Computed values

When TaW (Fd-3m, cubic) is calculated with DFT-r2SCAN, the shear modulus μ is 75 GPa and the tensile modulus is 206 GPa.
We ran a search for surface states (r2SCAN+rVV10) on PrLuSe3 (Cmcm, orthorhombic) (remark: may differ on a face or cut of like energy; 4f levels left out) and found that its theoretical band gap narrowing due to unoccupied surface states is 0.00 eV, its theoretical extension of filled surface states into the gap from the valence band edge is 0.00 eV and its theoretical total in-gap energy width of surface states is 0.00 eV.
We ran DFT-r2SCAN on Pt3B (P6/mmm, hexagonal) and found that its atomic volume is 17.5 Å3/atom.
We ran DFT-r2SCAN on the (0 0 1) surface plane of SrAg2In2 (Pnma, orthorhombic) and found that its E_surf is 0.77 J/m².
We ran DFT-r2SCAN on the (1 1 -1) surface plane of BiScS2 (P21/m, monoclinic) and found that its E_surf is 0.43 J/m².
When interstitial Ni in Hf2Al4C5 (R-3m) is calculated with DFT-r2SCAN, the E_bind (single Ni interstitial) is -1.29 eV, the V(host + one Ni atom) − V(host) is 4.6 Å^3 and the net spin moment change of the simulation cell after inserting one nickel atom is 1.7 μ_B.
We ran DFT-r2SCAN on the (100) surface of Zr4TaAl3 (I4/mcm) and found that its E_surf is 2.06 J/m².
We ran r2SCAN+rVV10 on Bi4InSe7 (C2/m, monoclinic) and found that its atomic volume is 28.2 Å3/atom.
When RbTlSe3 (P21/c, monoclinic) is calculated with r2SCANh, the enthalpy of formation is -0.63 eV/atom.
When Mn6Fe7 (C2/m, monoclinic) is calculated with r2SCAN, with faces that a learned potential relaxed and DFT didn't, the E_f (5 nm NP, from slabs relaxed by MLIP, not DFT) is 0.338 eV/atom.
When the (0001) surface plane of InHf4S8 (R-3m, rhombohedral) is calculated with r2SCAN+rVV10, the electron work function is 4.08 eV.
We ran PBEsol ΔSCF, scaled to measurement on Ca6HfO8 (Fm-3m, cubic) and found that its estimated lowest 4f→5d absorption energy of Ce³⁺ is 2.60 eV.
When Bi2Ge3Se6 (R3m, rhombohedral) is calculated with r2SCAN+D4, the enthalpy of formation is -0.26 eV/atom.
We ran DFT-HSE06 on CaAl2O4 (P4122) and found that its theoretical minimum direct energy gap is 6.16 eV.
We ran DFT-r2SCAN on the (1 0 1) surface plane of BaAg5In (I-4m2, tetragonal) and found that its E_surf is 0.73 J/m².
When PtAg24Sn7 (Imm2) is calculated with DFT-r2SCAN, the net spin moment is 0.00 μB/atom.
When the (0 0 1) surface plane of Ca5Si3 (I4/mcm, tetragonal) is calculated with DFT-PBEsol, the electron work function is 3.84 eV.
We ran r2SCAN+U on Ca3V2O7 (Cmc21, orthorhombic) (remark: without LO-TO splitting) and found that its highest Γ-point phonon frequency is 746 1/cm.
We ran DFT-r2SCAN on the (10-12) surface plane of Ce3Au2Sb3 (P63/mmc, hexagonal) and found that its E_surf is 0.95 J/m².
We ran DFT-r2SCAN on NaLiS (P4/nmm) and found that its minimum site-exchange energy of two unlike atoms is 0.99 eV.
When Sc31CrAg32 (Im-3m) is calculated with DFT-r2SCAN, the bulk modulus is 89 GPa.
We ran DFT-r2SCAN on La27Pt17Ge (P1, triclinic) (remark: the magnetic order is undecided) and found that its largest atomic magnetic moment is 0.03 μ_B, its magnetisation μ_0M is 0.01 T and its abs(P(E_F)) is 1 %.
When Ti2NbSi (P42/n, tetragonal) is calculated with DFT-r2SCAN, the enthalpy of formation is -0.54 eV/atom.
When the (11-20) surface plane of YCo(CN)6 (yttrium hexacyanocobaltate) (P63/mmc, hexagonal) (spin-restricted) is calculated with DFT-r2SCAN, the E_surf is 0.79 J/m².
We ran r2SCAN+U on a neutral Ni vacancy in Ni3V2O8 (Cmce) (Ni-rich) and found that its formation energy E_f is 5.01 eV.
We ran DFT-r2SCAN on ScTiN2 (R-3m, rhombohedral) and found that its net spin moment is 0.00 μB/atom.
When the (1 3 1) surface plane of TbMgGa3 (Cmcm, orthorhombic) is calculated with DFT-r2SCAN, the electron work function is 4.04 eV.
When zinc-blende aluminum phosphide (F-43m, cubic) is calculated with evGW0 from r2SCAN, the smallest direct gap from eigenvalue self-consistent GW0 is 4.56 eV. Experimentally, it has a smallest direct gap of 3.6 eV (cubic, 4.2 K, at Γ point).
We ran r2SCAN+rVV10 on Sr2PdO3 (Immm) and found that its bulk modulus is 114 GPa.
When CaLu2S4 (Pnma, orthorhombic) is calculated with DFT-r2SCAN, the theoretical bandgap energy is 1.89 eV.
We ran the study of adsorption in HSE06+D4 (starting from r2SCAN's structures) on the (10-12) surface plane of MgAu2Ga (P63/mmc, hexagonal) and found that its CO adsorption energy (HSE06+D4) is -0.58 eV.
When Ag2BeSnS4 (I-42m, tetragonal) is calculated with r2SCAN+rVV10, the enthalpy of formation is -0.51 eV/atom.